Zr2FeCu [Fm-3m] by DFT (r2SCAN) => magnetic moment on the zirconium atom -0.40 μB, magnetic moment on the iron atom 1.81 μB, magnetic moment on the copper atom -0.08 μB
NiPd2 [Pnma] by DFT (r2SCAN) => magnetic moment on the nickel atom 1.14 μB
CrFe2Rh5 [Pbam] by DFT (r2SCAN) => magnetic moment on the chromium atom -2.88 μB, magnetic moment on the iron atom 3.31 μB
NaCeS2 [R-3m] by DFT (r2SCAN) => magnetic moment on the cerium atom 0.99 μB
NiH4I2O10·6H2O [P21/c] by r2SCAN+rVV10 => magnetic moment on the nickel atom 1.70 μB
Mn5Co6Ga [Cmmm] by DFT (r2SCAN) => magnetic moment on the gallium atom -0.10 μB
NaSrFeF6 [P212121] by r2SCAN+U => magnetic moment on the iron atom 4.08 μB
Sc2CoZn [Cmcm] by DFT (r2SCAN) => magnetic moment on the scandium atom -0.22 μB, magnetic moment on the cobalt atom 1.48 μB
EuCd2P2 [P-3m1] by DFT (r2SCAN) => magnetic moment on the europium atom 6.83 μB
Rb2CrNp2S6 [C2/m] by r2SCAN+rVV10 => magnetic moment on the chromium atom 2.91 μB, magnetic moment on the neptunium atom 3.30 μB
CsCuAuBr6 [P1] by r2SCAN+rVV10 => magnetic moment on the copper atom 0.48 μB
Rb3CePu2S6 [C2/m] by r2SCAN+rVV10 => magnetic moment on the cerium atom 1.01 μB, magnetic moment on the plutonium atom 4.74 μB
K2MnCrN4 [C2] by DFT (r2SCAN) => magnetic moment on the chromium atom 0.50 μB
MgMnAl9 [P63/mmc] by DFT (r2SCAN) => magnetic moment on the magnesium atom 0.04 μB, magnetic moment on the manganese atom 1.87 μB
Sr3Ru4O12 [I4/mmm] by DFT (r2SCAN) => magnetic moment on the ruthenium atom 1.32 μB
LaMgCo2Ge2 [P4mm] by DFT (r2SCAN) => magnetic moment on the cobalt atom 1.05 μB
RbPb2NpBr8 [P2/m] by r2SCAN+U => magnetic moment on the neptunium atom 3.78 μB
BaRhOF4 [Pbcm] by DFT (r2SCAN) => magnetic moment on the rhodium atom 0.48 μB, magnetic moment on the oxygen atom 0.29 μB
CaRh2Cu4 [I4/mmm] by DFT (r2SCAN) => magnetic moment on the rhodium atom 0.54 μB
Tl3Cr2PuTe6 [C2/m] by r2SCAN+rVV10 => magnetic moment on the chromium atom 3.28 μB, magnetic moment on the plutonium atom 4.98 μB
VMn4Al3 [P4/mmm] by DFT (r2SCAN) => magnetic moment on the vanadium atom -1.91 μB
Ba2BiMnTe5 [Cmc21] by r2SCAN+rVV10 => magnetic moment on the manganese atom 4.10 μB
CoPt3 [P4/mmm] by DFT (r2SCAN) => magnetic moment on the cobalt atom 2.26 μB; vs measured: CoPt3 (Pm-3m): ordered moment 1.64 μB (for Co, polarized neutron diffraction)
Ra2Cu3O4Cl2 [I4/mmm] by r2SCAN+U => magnetic moment on the oxygen atom 0.08 μB
Ba2Gd(CO3)2F3 [Pbcn] by DFT (r2SCAN) => magnetic moment on the gadolinium atom 6.88 μB
Li4CrVO6 [C2] by r2SCAN+U => magnetic moment on the chromium atom 2.36 μB, magnetic moment on the vanadium atom 0.10 μB
Ba2AmS6 [P42/nmc] by r2SCAN+rVV10 => magnetic moment on the americium atom 5.51 μB
Ni3Ir [Pmm2] by DFT (r2SCAN) => magnetic moment on the iridium atom 0.64 μB
Ti4Mn3Rh [Pmmm] by DFT (r2SCAN) => magnetic moment on the rhodium atom 0.09 μB
RhV3S8 [C2] by r2SCAN+rVV10 => magnetic moment on the rhodium atom -0.05 μB
NiRh3Ir3 [P63/m] by DFT (r2SCAN) => magnetic moment on the nickel atom 0.72 μB, magnetic moment on the rhodium atom 0.23 μB, magnetic moment on the iridium atom 0.25 μB
Li3CaFeN3 [R-3] by DFT (r2SCAN) => magnetic moment on the calcium atom 0.04 μB, magnetic moment on the iron atom 2.16 μB, magnetic moment on the nitrogen atom 0.09 μB